Computed values

Within DFT (PBEsol), ZrScCu2Si2 (P21/m) is found to have a mean atomic volume of 15.2 Å3/atom. Mn$_7$Ge (Fm$\bar{3}$m) was studied in PET-OMat-S (machine-learned potential), where its mean atomic volume equals 12.0 Å3/atom. GaAl3N2P2 (P3m1) was studied in DFT (PBEsol), where its mean atomic volume equals 15.3 Å3/atom. Within DFT (PBEsol), ε-FeSi is found to have a mean atomic volume of 10.7 Å3/atom. W$_2$CoAl$_3$ (R$\bar{3}$m) was studied in SevenNet-l3i5 (machine-learned potential), where its mean atomic volume equals 13.8 Å3/atom. VPd$_7$ (I4/mmm) (+3% biaxial strain in the (110) plane) was studied in DFT (PBEsol), where its mean atomic volume equals 14.8 Å3/atom. Hf3ZrSe3Te5 (P3m1) was studied in HSE06+D3(BJ), where its mean atomic volume equals 26.3 Å3/atom. Within BEEF-vdW, MnNiGe$_4$ (P4/mmm) is found to have a mean atomic volume of 16.4 Å3/atom. Within SOGGA, Hf$_{11}$Ru (Immm) is found to have a mean atomic volume of 20.6 Å3/atom. Within OFR2, CoPdNiSi$_6$ (P3m1) is found to have a mean atomic volume of 13.6 Å3/atom. Experiment gives ZrGa3 (I4/mmm) a volume of 17.21 Å³/atom (diffraction). ZrGa$_3$ (I4/mmm) was studied in OFR2, where its mean atomic volume equals 16.9 Å3/atom. Within r2SCAN meta-GGA, InGa$_2$BAs$_4$ (R3m) is found to have a mean atomic volume of 21.9 Å3/atom. ordered PdSi$_{0.25}$Ge$_{0.75}$ (Pmm2) was studied in r2SCAN meta-GGA, where its mean atomic volume equals 19.9 Å3/atom. Cu$_2$C$_3$S$_3$ (P$\bar{1}$) (at 9 GPa) was studied in DFT (PBEsol), where its mean atomic volume equals 11.9 Å3/atom. Within DFT (PBEsol), TaNbCo4 (P63mc) (spins ferromagnetic) is found to have a mean atomic volume of 12.2 Å3/atom. Within rev-vdW-DF2, ordered SnS$_{1.5}$Se$_{0.5}$ (C2/m) is found to have a mean atomic volume of 24.3 Å3/atom.